Q: What does r²SCAN give for Ba2CrMoO6 (Fm-3m)?
A: The magnetic moment is 0.20 μB/atom.

Q: What does r²SCAN give for InAsS4 (I-4)?
A: The cell volume per atom is 26.4 Å^3/atom.

Task: estimate the r2SCAN+D4 result for BP4S3I3 (P21/m).
Answer: magnetic moment 0.00 μB/atom

Q: What does r²SCAN give for VMnGe (Pmmn)?
A: The ρ is 7.00 g/cm³, the cohesion energy is 4.18 eV per atom and the density of states at the Fermi level is 0.558 per eV per atom.

Measurements on NbC (Fm-3m) find a density of 7.82 g/cm³ (cubic, theoretical (fully dense)) and a cohesive energy of 8.17 eV per atom (cubic, atomization energy from thermochemical data at 298 K).
Q: What does GGA-PBE give for rock-salt niobium carbide (Fm-3m)?
A: The ρ is 7.72 g/cm³, the energy above the convex hull of competing phases is 24 meV per atom, the cohesion energy is 7.97 eV per atom and the density of states at the Fermi level is 0.37 per eV per atom.

Q: What does r²SCAN give for UPd5Al2 (I4/mmm)?
A: The formation enthalpy is -0.79 eV per atom.

Q: What does r²SCAN give for FeBeSi (Fdd2)?
A: The shear modulus is 162 GPa and the Young's modulus is 390 GPa.

Task: estimate the HSE result for RbLaHf2O6 (P4/mmm).
Answer: calculated direct gap Eg^dir 5.14 eV

Experimentally, Ca5Au3 (I4/mcm) has a volume of 27.83 Å³/atom (diffraction).
Task: estimate the GGA-PBE result for Ca5Au3 (I4/mcm).
Answer: cell volume per atom 28.3 Å^3/atom

Task: estimate the r²SCAN result for BaYCuFeO5 (P4/nmm).
Answer: magnetic moment 0.00 μB/atom

Task: estimate the PBE0 result for RbBa2F5 (C2/c).
Answer: Eg (PBE0) 7.98 eV

Task: estimate the r2SCAN+rVV10 result for Sr4OI6 (P63mc).
Answer: magnetic moment 0.00 μB/atom